With PBEsol, we obtain for CuAu-ordered AlGaN2 (+1.6% (001) biaxial strain) an elastic stiffness c13 of 146.5 GPa, an elastic stiffness c33 of 243.0 GPa, an elastic stiffness c44 of 161.9 GPa, a ΔE vs. the undeformed cell of 4.349 meV atom⁻¹, an avg. in-plane stress (+ = tension) of 3.969 GPa and a ν (Hill average) of 0.250.
Calculations on trigonal titanium molybdenum nitride TiMoN in P3m1 with PBEsol yield an elastic stiffness c13 of 158.6 GPa, an elastic stiffness c33 of 445.3 GPa, an elastic stiffness c44 of 105.4 GPa, an orientationally averaged unscreened plasma frequency of 4.896 eV, a Drude ħω_p (ab-plane component) of 4.785 eV and a Drude plasma frequency for light polarized along c of 5.112 eV.
Calculations on α-Ti with PBEsol yield an elastic stiffness c13 of 82.25 GPa, an elastic stiffness c33 of 197.9 GPa, an elastic stiffness c44 of 41.41 GPa, a ν (Hill average) of 0.332, a speed of sound (longitudinal, polycrystalline) of 6.117 km/s and a transverse wave speed cT in a polycrystalline solid of 3.068 km/s. Measurements on it find a C13 of 68 GPa (hcp, 4 K), a C33 of 180.7 GPa (hcp, single crystal, 298 K), a C44 of 46.7 GPa (hcp, single crystal, 298 K), a Poisson's ratio of 0.32 (polycrystal, 295 K), a longitudinal speed of sound of 6.1 km/s (298 K) and a transverse speed of sound of 3.125 km/s (polycrystal, 295 K).
Calculations on trigonal tantalum niobium carbide TaNbC in P3m1 with r²SCAN yield an elastic stiffness c13 of 135.1 GPa, an elastic stiffness c33 of 488.6 GPa, an elastic stiffness c44 of 111.3 GPa, an orientationally averaged unscreened plasma frequency of 3.373 eV, a Drude ħω_p (ab-plane component) of 3.244 eV and a directionally averaged resistivity–mean free path product of 24.02 10⁻¹⁶ Ω m².
With r²SCAN, we obtain for AlB2-type NbB2 an elastic stiffness c13 of 194.0 GPa, an elastic stiffness c33 of 439.1 GPa, an elastic stiffness c44 of 229.0 GPa, an orientationally averaged unscreened plasma frequency of 8.638 eV, a Drude ħω_p (ab-plane component) of 8.510 eV and a Drude plasma frequency for light polarized along c of 8.888 eV.
Calculations on MoCo2Al in P4/mmm with PBEsol yield an elastic stiffness c13 of 166.2 GPa, an elastic stiffness c33 of 353.1 GPa, an elastic stiffness c44 of 182.6 GPa, an orientationally averaged unscreened plasma frequency of 4.686 eV, a Drude ħω_p (ab-plane component) of 4.830 eV and a Drude plasma frequency for light polarized along c of 4.386 eV.
Calculations on tetragonal intermetallic TaNbMo2 in P4/mmm with PBEsol yield an elastic stiffness c13 of 151.8 GPa, an elastic stiffness c33 of 415.2 GPa, an elastic stiffness c44 of 68.60 GPa, an orientationally averaged unscreened plasma frequency of 8.110 eV, a Drude ħω_p (ab-plane component) of 8.119 eV and a Drude plasma frequency for light polarized along c of 8.092 eV.
With PBEsol, we obtain for tetragonal intermetallic LuAu2 in I4/mmm an elastic stiffness c13 of 92.91 GPa, an elastic stiffness c33 of 244.3 GPa, an elastic stiffness c44 of 50.70 GPa, a ν (Hill average) of 0.327, a speed of sound (longitudinal, polycrystalline) of 3.439 km/s and a transverse wave speed cT in a polycrystalline solid of 1.744 km/s.